formula  system  theory  result  observed
wurtz-stannite Ag2CdSiS4  -  HSE06  theoretical widest gap near the Fermi level 2.237 eV; theoretical gap between filled and empty levels 2.237 eV  band gap = 2.56 eV (powder, diffuse reflectance)
X1-La2SiO5  Sc-on-La substitution (Sc_La) (8-fold site), 1 in 8  r2SCAN+rVV10  theoretical widest gap near the Fermi level 4.630 eV; theoretical gap between filled and empty levels 4.630 eV  La2SiO5 (P21/c): optical gap = 4.94 eV (undoped, indirect-allowed Tauc plot, diffuse reflectance)
perovskite YScO3  Sb-on-Sc substitution (Sb_Sc), 1 in 8  B3LYP  theoretical widest gap near the Fermi level 3.861 eV; theoretical gap between filled and empty levels 3.861 eV  YScO3 (amorphous): band gap = 6.0 eV (film)
MgPSe3  Si-on-P substitution (Si_P) in a sheet, 12.5% Si  HSE03  theoretical widest gap near the Fermi level 2.678 eV; largest spin moment on one atom 0.111 μB  -